Simulation summary

When YScZnIn (P42/mmc) is calculated with DFT-PBEsol, the density of states within about 0.4 eV of the Fermi energy is 0.721 states/eV per atom, the shear modulus (VRH average) is 35.56 GPa, the Young's modulus (Voigt–Reuss–Hill average) is 91.38 GPa, the C11 is 135.6 GPa, the C12 is 15.86 GPa and the C13 is 60.73 GPa. When Mn2Fe7Co (P1) is calculated with DFT-PBEsol, the calculated Eg is 0.00 eV. When RhCu5 (R32) is calculated with DFT-PBEsol, the density of states within about 0.4 eV of the Fermi energy is 0.546 states/eV per atom. We ran DFT-r2SCAN on ScS (P63/mmc) and found that its formation energy is -2.16 eV per atom. Experiment gives ScS (Fm-3m) a formation enthalpy of -413 kJ/mol (powder, 298 K, mass-loss Knudsen effusion). We ran DFT-HSE06 on a neutral vacant phosphorus site (next to 3 Ga and 1 In) in InGa5P6 (P2) (24-atom cell, chemical potentials of the pure elements) (remark: doubtful: it includes the strain energy of another functional's geometry) and found that its E_form is 3.23 eV. We ran DFT-PBEsol on Cd4ZnS4Te (R3m) and found that its C44 is 13.69 GPa, its VRH Poisson's ratio is 0.366, its speed of sound (longitudinal, polycrystalline) is 3.956 km s⁻¹, its aggregate shear-wave velocity VS is 1.817 km s⁻¹ and its Debye temperature from elastic constants is 207.7 K. We ran rVV10 on a neutral vacant tellurium site (site 2 of 8) in SnGeSb4Te8 (Pm) (28-atom cell, chemical potentials of the pure elements) and found that its E_form is 1.48 eV. When the (11-20) surface of BaPdCuGa (R3m) (slab thickness = 8.7 Å) is calculated with DFT-PBEsol, the E_vac − EF is 3.18 eV. We ran PET-OMat-S (machine-learned potential) on LaNi4Si2 (I4/mcm) (remark: without LO-TO splitting) and found that its maximum zone-center phonon frequency (no LO-TO splitting) is 435 1/cm. We ran DFT-PBEsol on Cs4SnPb3Br12 (I4/m) and found that its formation energy is -1.40 eV per atom. We ran DFT-r2SCAN on BaMgAuSiGe (C2221) and found that its calculated Eg is 0.00 eV. When tellurium incorporated on the sulfur sublattice (site 1 of 4) in Hg3Zn3S4Se2 (Pmm2) (1 out of 8) is calculated with DFT-PBEsol, the calculated E_gap (HOMO-LUMO) is 0.052 eV. We ran DFT-PBEsol on silver incorporated on the cobalt sublattice in D019 MoCo3 (1 out of 18) and found that its density of states within about 0.4 eV of the Fermi energy is 0.945 states/eV per atom, its spin polarization near EF is -2.74 %, its net spin magnetisation per cell is 3.744 Bohr magnetons and its maximum site-projected spin moment is 0.347 Bohr magnetons. We ran DFT (LDA) on CaMg2AsP (Cmmm) (remark: doubtful: the gap is so narrow that the bands may be inverted) and found that its orientationally averaged effective hole mass (harmonic average) is 0.416 mₑ. When the (100) surface of Y3Pt2Ni (P21/m) (slab thickness = 10.9 Å) is calculated with DFT-r2SCAN, the specific surface energy is 1.16 J m-2. When InAl3P2Sb2 (R3m) is calculated with N12-SX, the calculated minimum vertical band gap is 1.353 eV.